When SbSBr in #62 (+1.2% equibiaxial strain in (100)) is calculated with DFT-LDA, the hole conductivity effective mass (directional harmonic mean) is 0.613 m_e, the energy difference ΔE with respect to the unstrained lattice is 1.414 meV atom⁻¹ and the mean in-plane normal stress in the tension-positive convention is 0.708 GPa. We ran r2SCAN meta-GGA on ordered GaP0.25As0.75 in #8 and found that its atomic volume is 22.1 A^3/atom. We ran revPBE on InAlSb2 in R3m and found that its computed bandgap is 0.27 eV. When C15 KBi2 is calculated with r2SCAN meta-GGA, the heat of formation is -0.33 eV atom⁻¹. When Hf3ZrS5Se3 in #8 (-0.5% equibiaxial strain in (100)) is calculated with PBE+D3(BJ), the hole conductivity effective mass (directional harmonic mean) is 0.256 m_e, the energy difference ΔE with respect to the unstrained lattice is 0.521 meV atom⁻¹ and the mean in-plane normal stress in the tension-positive convention is -0.760 GPa. When ZrSi3O8 in #42 (-1% uniaxial strain parallel to [001]) is calculated with rigid-ion Morse (force field), the atomic volume is 21.1 A^3/atom. Experimentally, unstrained TiPd (Pm-3m) has a volume of 16.08 Å³/atom (diffraction). We ran r2SCAN meta-GGA on B19 TiPd (+3% uniaxial strain parallel to [010]) and found that its atomic volume is 15.7 A^3/atom. When AlNbO4 in #115 is calculated with mBJ (remark: doubtful), the electron band mass is 0.93 m_e. When Ga2AlP2As in #156 is calculated with PET-OMAD-S (machine-learned potential), the frequency of the lowest Γ-point optical mode (negative values denote imaginary frequencies) is 42.24 cm⁻¹. As measured, unstrained MgTi2O4 (spinel, Fd-3m) has a density of 4.05 g/cm³ (pycnometry). We ran r2SCAN meta-GGA on MgTi2O4 spinel in #227 (-1% equibiaxial strain in (001)) and found that its calculated density is 4.030 g cm⁻³, its average distance from each atom to its closest neighbor is 1.977 angstrom, its shortest Ti–neighbor distance in the first coordination shell is 2.051 angstrom, its maximum distance from Ti to its first-shell neighbors is 2.058 angstrom and its strain perpendicular to the (001) plane is 1.137 %. When Ge2C3 in #160 is calculated with DFT (PBEsol), the heat of formation is 0.79 eV atom⁻¹. When Hf5TaN6 in Amm2 (+0.8% biaxial strain in the (001) plane) is calculated with DFT (PBE), the lattice parameter along the a axis is 5.503 angstrom, the lattice parameter b is 3.143 angstrom, the lattice parameter c is 16.15 angstrom, the calculated density is 13.76 g cm⁻³, the average distance from each atom to its closest neighbor is 2.246 angstrom and the shortest Hf–neighbor distance in the first coordination shell is 2.243 angstrom. We ran r2SCAN meta-GGA on ordered Ta0.5Nb0.5N in #156 (pressure: 10 GPa) and found that its density of states within about 0.4 eV of the Fermi energy is 0.262 states/eV per atom. When monoclinic HfO2 in P21/c (-4.5% biaxial strain in the (010) plane) is calculated with GLLB-SC, the hole conductivity effective mass (directional harmonic mean) is 1.249 m_e. When Ca2TiSiO6 in #225 (+1.2% uniaxial strain parallel to [001]) is calculated with rigid-ion Morse (force field), the energy difference ΔE with respect to the unstrained lattice is 0.718 meV atom⁻¹ and the uniaxial tensile stress (negative in compression) is 1.834 GPa. We ran DFT (PBEsol) on CdZnF4 in Cmmm and found that its VRH shear modulus G is 26.63 GPa, its VRH Young's modulus is 73.37 GPa, its Poisson's ratio from the Hill-averaged bulk and shear moduli is 0.378, its v_L (polycrystal) is 5.092 km s⁻¹ and its v_t (polycrystal) is 2.258 km s⁻¹. We ran SevenNet-l3i5+D3(BJ) (machine-learned potential) on Zn4GeSiO8 in #82 (-0.75% uniaxial strain parallel to [001]) and found that its atomic volume is 11.9 A^3/atom. We ran B3LYP on Cd3ZnTe2Se2 in #35 and found that its computed smallest valence-to-conduction band gap at the same k-point is 1.901 eV. When KScSn2O6 in #38 is calculated with DFT (PBE), the hole conductivity effective mass (directional harmonic mean) is 1.629 m_e. When Fe2OF3 in Cmcm is calculated with DFT (PBEsol) (remark: not the ground state; doubtful: it includes the strain energy of another functional's geometry), the ΔE (vs. Amm2 phase) is 1.47 meV atom⁻¹. We ran DFT (PBEsol) on LaYO3 in P21/m (remark: doubtful) and found that its hole conductivity effective mass (directional harmonic mean) is 4.078 m_e. We ran DFT-LDA on CaSeS in #9 and found that its heat of formation is -1.41 eV atom⁻¹. We ran DFT-LDA on a free-standing 2D crystal of HgGeBr5Cl and found that its computed smallest valence-to-conduction band gap at the same k-point is 1.410 eV. We ran r2SCAN meta-GGA on a sheet of SnO and found that its computed bandgap is 3.39 eV.